[PBEsol] cubic TiH2, at 3 GPa (remark: without LO-TO splitting): ω_max(Γ) = 1338 1/cm
[r2SCAN] Sr2ZnN2 (I4/mmm, #139): ΔE_f = -0.75 eV/atom
[PET-OMAD-S (machine-learned potential)] ordered Mg0.5Zn0.5Te (R3m, #160): atomic volume = 30.6 Å3/atom
[r2SCAN] gamma TiAl: DOS within ~0.2 eV of E_F = 0.795 states/eV per atom, mean carrier speed at the Fermi energy = 4.098 10⁵ m/s, ħω_p (directional average) = 4.984 eV, basal-plane Drude plasma energy ħω_p = 5.179 eV, Drude plasma frequency for light polarized along c = 4.572 eV, orientation-averaged ρλ product = 9.216 10⁻¹⁶ Ω m²
[LAK] TiSiO4 (I-4), on the lattice of GeSiO4 (remark: doubtful): hole effective mass (harmonic mean over directions) = 4.950 m₀
[PBEsol] zinc-blende SiGe (F-43m), -1% biaxial strain in the (001) plane: conduction-band effective mass = 0.26 m₀
[HSE06] InBNP (P3m1, #156): calculated minimum direct band gap = 0.698 eV
[PBE] GaBNP (P3m1), -3% biaxial strain in the (0001) plane: conduction-band effective mass = 0.24 m₀
[EAM (force field)] Ta2Ag (P-3m1, #164) (remark: doubtful: it relaxed to a cell whose proportions differ from the given one's by over 8%; without LO-TO splitting): ω_max(Γ) = 162 1/cm
[r2SCAN] ordered Mg0.5Zn0.5O (P4/mmm, #123), +1.5% shear strain between [001] and [100]: conduction-band effective mass = 0.26 m₀
[PBE+D3] wurtzite ZnS (P6_3mc, #186): hole effective mass (harmonic mean over directions) = 0.436 m₀ [experiment: hole mass 0.49 m_e (in the basal plane, top)]
[GW (G0W0 from PBE)] NaCl-type BaSe, +2% biaxial strain in the (001) plane, other dimensions held: calculated minimum direct band gap = 3.393 eV [experiment: unstrained BaSe (NaCl type, Fm-3m): smallest direct gap 3.66 eV (single crystal, 2 K, direct gap at X point)]
[PBEsol] Al2GaN3 (I4/mmm, #139): crystal density = 5.292 g/cc, ⟨d_NN⟩ = 2.027 angstrom, length of lattice vector a = 2.903 angstrom, unit-cell parameter c = 12.34 angstrom, mean distance between the aluminum site and the 6 closest atoms = 2.049 angstrom
[PBEsol] PbTiO3 (P4mm, #99): length of lattice vector a = 3.872 angstrom, unit-cell parameter c = 4.179 angstrom, crystal density = 8.034 g/cc, ⟨d_NN⟩ = 1.998 angstrom, minimum first-shell distance around Pb = 2.516 angstrom, first-shell Pb bond distance (max.) = 2.777 angstrom [experiment: a = 3.9, c = 4.151 Å (diffraction), density 7.82 g/cm³ (macedonite, tetragonal, natural mineral)]
[PBEsol] Mo3Al (Immm): VRH Poisson's ratio = 0.302, isotropic aggregate V_P = 6.523 km s⁻¹, isotropic aggregate V_S = 3.474 km s⁻¹, Debye temperature Θ_D from the average sound velocity = 467.5 K
[PBEsol] rock-salt ScS (Fm-3m), at 4 GPa: electronic mean free path ℓ at 300 K = 3.869 nm